Calculated properties

Compound  Symmetry  System  measured  Theory  Remark  Highest zone-center phonon [cm-1]
TaO$_2$H  No. 160  -  -  rVV10  without LO-TO splitting  2072
TiMo$_2$  No. 63  -  -  DFT (PBEsol)  without LO-TO splitting  289
Pt8Ni2ZnHg  I4/mmm  -  -  MACE-MPA-0 (machine-learned potential)  without LO-TO splitting  220
BiAsSe3  R3m  -  -  rVV10  without LO-TO splitting  199
4H-Ag  P63/mmc  -1% biaxial strain in the (0001) plane  -  r2SCAN meta-GGA  without LO-TO splitting  168
PtNi3  R-3m  -  -  DFT (PBEsol)  without LO-TO splitting  293
HfRu4Pt  F-43m  -  -  DFT (PBEsol)  without LO-TO splitting  330
Y$_2$Mn$_2$CSi$_2$  No. 12  at 1.5 GPa  -  PET-OMat-S (machine-learned potential)  without LO-TO splitting  699
KNaAg$_2$C$_4$N$_4$  No. 10  at 8 GPa  -  PBE0  without LO-TO splitting  2276
YMg2SbO6  R3  -  -  SevenNet-0 (machine-learned potential)  without LO-TO splitting  665
CsBrF$_6$  No. 166  on the lattice of CsClF6  unstrained CsBrF6 (R-3): highest zone-centre phonon 562 cm⁻¹ (powder, Raman)  r2SCAN meta-GGA  without LO-TO splitting  564
SiTe  No. 36  -3% biaxial strain in the (010) plane, other dimensions held  -  PET-OMAD-S+D3(BJ) (machine-learned potential)  doubtful: it relaxed to a cell whose proportions differ from the given one's by over 8%; without LO-TO splitting  540
Ga$_2$NSb  No. 26  -  -  r2SCAN meta-GGA  without LO-TO splitting  563
Sr2AgAuO4  C2/m  -  -  HSE06 hybrid DFT  without LO-TO splitting  567
Ca2SrZr2O7  I4/mmm  -  -  MACE-MPA-0 (machine-learned potential)  without LO-TO splitting  757
SrBO$_3$  No. 1  on the lattice of BaBO3  -  r2SCAN meta-GGA  without LO-TO splitting  1407
GaTe  R-3m  +1.5% uniaxial strain along [11-20]  unstrained GaTe (monoclinic, C2/m): highest zone-centre phonon 283.8 cm⁻¹ (angle-resolved polarized Raman)  rVV10  without LO-TO splitting  264
TaCoGe  No. 129  -0.75% uniaxial strain along [001]  -  SevenNet-l3i5 (machine-learned potential)  without LO-TO splitting  289
Sc$_6$AlN$_7$  No. 71  +1.6% biaxial strain in the (001) plane  -  PET-OMAD-S (machine-learned potential)  without LO-TO splitting  683
CsKO$_2$Cl  No. 8  -  -  DFT (PBEsol)  without LO-TO splitting  1185
GeSbTe$_3$  No. 148  -  -  DFT-LDA  without LO-TO splitting  285
Pt$_2$Se$_3$Te  No. 156  at 2 GPa  -  r2SCAN+D3(BJ)  without LO-TO splitting  223
Hg$_6$SSe$_5$  No. 156  -  -  DFT (PBEsol)  without LO-TO splitting  245
SO$_2$  No. 19  +4.5% shear strain between [001] and [010]  unstrained SO2 (Aea2): highest zone-centre phonon 1322 cm⁻¹ (infrared absorption)  rVV10  without LO-TO splitting  1237